Calculated properties

Co3Ni2Si10 in Immm, #71, ε_biax = -3% in the (100) plane, all other strains zero by DFT-PBE => energy difference ΔE with respect to the unstrained lattice 32.88 meV atom⁻¹, mean in-plane stress σ_∥ (positive = tensile) -14.21 GPa
CoFe2O4 in Fd-3m, #227, ε_biax = +1.5% in the (001) plane, all other strains zero by DFT-PBE => magnetic moment 0.71 μ_B/atom; vs measured: unstrained CoFe2O4 (spinel, Fd-3m): saturation moment per atom 0.529 μB
ordered SrZr0.5Ti0.5O3 in Fm-3m, #225 by PBEsol+U => calculated direct gap E_g,dir 2.538 eV
Li2TiMoO6 in P4/mmm, #123 by revPBE (remark: doubtful: it includes the strain energy of another functional's geometry) => formation energy from the elements -2.15 eV/atom
SnAu in P63/mmc, #194 by DFT-PBEsol => formation energy from the elements -0.04 eV/atom; vs measured: formation enthalpy -30.5 kJ/mol, or -0.158 eV per atom (at 273 K, by metal solution calorimetry)
Bi2Te2Se, sheet, +2.4% biaxial strain in its plane by PBE0@PBE => E_vac − E_CBM 4.49 eV
NbZrCN in P4/mmm, at 16 GPa by DFT-PBE => total DOS at the Fermi energy 0.326 states/eV per atom, ⟨v_F⟩ 8.369 10⁵ m/s
Sn2VMn3O8 in C2/m, #12 by PBE+U => formation energy from the elements -1.93 eV/atom
hexagonal WSi2 in P6222, #180, (0001) biaxial strain, ε = -1.2% by DFT-PBE => volume 13.4 Å3/atom; vs measured: unstrained WSi2 (I4/mmm): volume 13.48 Å³/atom (diffraction)
BaFe2S3 in Cmcm, +4.5% shear strain between [100] and [001] by CHGNet 0.3.0 (machine-learned potential) => energy difference ΔE with respect to the unstrained lattice 1.607 meV atom⁻¹, shearing stress (τ) 0.554 GPa
Ge4Si3C in P3m1, #156 by DFT-PBE => density of states N(E) averaged over approximately E_F ± 0.2 eV 0.067 states/eV per atom
TaPbS2 in P63/mmc, #194 by DFT-r2SCAN => density 8.556 g/cc, average nearest-neighbour interatomic distance 2.592 Å, lattice constant a 3.366 Å, unit-cell edge length c 17.90 Å, average distance from the Pb site to its 2 nearest neighbors 2.938 Å; vs measured: a = 3.3 Å (hexagonal)